We ran GGA-PBE on the (11-20) surface of CdHgS2 (R3m) (6.3 Å film) and found that its conduction band minimum below the vacuum level is 4.47 eV.

When a (110)-oriented chalcopyrite Ga2PAs surface (I-42d) (13.7 Å thick layer) is calculated with HSE06@PBE, the conduction band minimum below the vacuum level is 4.03 eV.

When a (10-11) film of tellurium (Te) (approximately 10 Å thick, with S on the outermost Te sites) is calculated with GGA-PBEsol, the conduction band minimum below the vacuum level is 5.08 eV.

When a (010)-oriented In4P2AsSb surface (Cm) (6.6 Å thick layer) is calculated with r²SCAN, the conduction band minimum below the vacuum level is 4.43 eV.

When a sheet of In2TeSe (R3m) (1-layer-thick film) is calculated with PBE+D3(BJ) (remark: doubtful), the conduction band minimum below the vacuum level is 4.16 eV.

We ran HSE on the (11-20) surface of Pb2SeTe (R-3m) (8.9 Å film) and found that its conduction band minimum below the vacuum level is 3.61 eV.

When the (100) surface of GaAl4P5 (I-4) (13.0 Å film) is calculated with GGA-PBEsol, the conduction band minimum below the vacuum level is 4.77 eV.

We ran GGA-PBE on a (11-20)-oriented delafossite CuYO2 surface (R-3m) (7.0 Å thick layer) and found that its conduction band minimum below the vacuum level is 1.96 eV.

We ran SCAN on a sheet of platinum disulfide (PtS2) (P-3m1) (3-layer slab) and found that its conduction band minimum below the vacuum level is 4.84 eV.

When the (11-20) surface of ZrSiC2 (R3m) (9.9 Å film) is calculated with GGA-PBE, the conduction band minimum below the vacuum level is 2.86 eV.

We ran r²SCAN on the (100) surface of hafnia (HfO2) (P4_2/nmc) (14.1 Å thick layer) and found that its conduction band minimum below the vacuum level is 1.64 eV. In experiments on HfO2 (phase not stated), the electron affinity is 2.7 eV.

We ran rSCAN on the (010) surface of yttria (Y2O3) (Pbcn) (8.7 Å thick layer) and found that its conduction band minimum below the vacuum level is 2.48 eV. When Y2O3 (Ia-3) is measured, the electron affinity is 1.84 eV.

When a sheet of lead telluride (PbTe) is calculated with r²SCAN, the conduction band minimum below the vacuum level is 3.12 eV.

We ran GGA-PBE on a (010)-oriented Na4SbVAs4 surface (I222) (14.0 Å thick layer) and found that its conduction band minimum below the vacuum level is 3.67 eV.

We ran LDA on the (010) surface of Al4PAs3 (Cm) (9.9 Å film) and found that its conduction band minimum below the vacuum level is 4.08 eV.

When a (11-20)-oriented CdZnTe2 surface (R3m) (8.9 Å thick layer) is calculated with GGA-PBEsol, the conduction band minimum below the vacuum level is 3.64 eV.

When a (110)-oriented half-Heusler YNiBi surface (13.5 Å thick layer) is calculated with GGA-PBEsol, the conduction band minimum below the vacuum level is 3.27 eV.

We ran LDA on a sheet of Mo2S2SeTe (Cm) (1-layer-thick film) (remark: doubtful) and found that its conduction band minimum below the vacuum level is 3.74 eV.

When a sheet of WMo2S6 (Cm) (2-layer slab) is calculated with LDA (remark: doubtful), the conduction band minimum below the vacuum level is 4.36 eV.

We ran GGA-PBE on a (100)-oriented monoclinic gallium(III) oxide surface (11.9 Å thick layer) and found that its conduction band minimum below the vacuum level is 4.77 eV. In experiments on the (100) surface of Ga2O3 (C2/m), the electron affinity is 4 eV (single crystal, (100) face, photoemission spectroscopy).

When the (100) surface of Sr2HfTiO6 (I4/m) (11.3 Å film) is calculated with GGA-PBE, the conduction band minimum below the vacuum level is 3.08 eV.

We ran GGA-PBE on a (11-20)-oriented Ga2AlP3 surface (P3m1) (5.8 Å thick layer) and found that its conduction band minimum below the vacuum level is 4.99 eV.

When a (11-20)-oriented CsRbSnF6 surface (P3m1) (12.4 Å thick layer) is calculated with GGA-PBE, the conduction band minimum below the vacuum level is 2.83 eV.

We ran HSE on a sheet of MoSeTe (Pm) (1-layer-thick film) and found that its conduction band minimum below the vacuum level is 3.51 eV.